With HSE, we obtain for trigonal (NH<sub>4</sub>)<sub>2</sub>MoF<sub>6</sub> (space group P-3m1) a calculated least direct gap of 2.20 eV.
Calculations on wurtzite MnS with HSE yield a calculated least direct gap of 3.99 eV.
Calculations on tetragonal K<sub>2</sub>PtI<sub>6</sub> (space group P4/mnc) with r²SCAN+rVV10 yield a calculated least direct gap of 1.05 eV and a calculated band gap with spin-orbit coupling of 0.71 eV. When it is measured, the optical gap is 1.36 eV (powder) and the band gap is 1.36 eV (powder).
With HSE, we obtain for ZnPdF5 (space group C2/c) a calculated least direct gap of 3.01 eV.